Computed values

MgBe2P2 (P-3m1)
functional: DFT-HSE06
calculated band gap: 1.28 eV

MnRuF7 (P3m1, trigonal)
functional: r2SCAN+U
calculated band gap: 0.20 eV

CaZn2N2 (I4/mmm)
functional: DFT-r2SCAN
net moment: 0.00 μB/atom

lithium disulfide (Li2S2) (Pnma, orthorhombic)
functional: DFT-r2SCAN
density: 1.63 g/cm³
cohesive energy: 3.32 eV/atom

Cr2SiO4 (Fddd)
functional: spin-polarised G0W0 from r2SCAN
margin from the conduction edge up to the lowest empty d level by G0W0 from r2SCAN: 0.00 eV

TiOSe (Pmmn)
functional: r2SCAN+rVV10
volume: 17.2 Å³/atom

lanthanum phosphate (LaPO4) (P6222, hexagonal)
functional: DFT-HSE06
calculated band gap: 7.04 eV
lab value: LaPO4 (P21/c): optical gap = 8.0 eV (host exciton creation energy near 10 K)

lithium aluminum selenide (LiAlSe2) (Pna21, orthorhombic)
functional: HSE06 with spin-orbit coupling
calculated band gap: 4.08 eV
lab value: band gap = 3.6 eV (powder, optical band gap)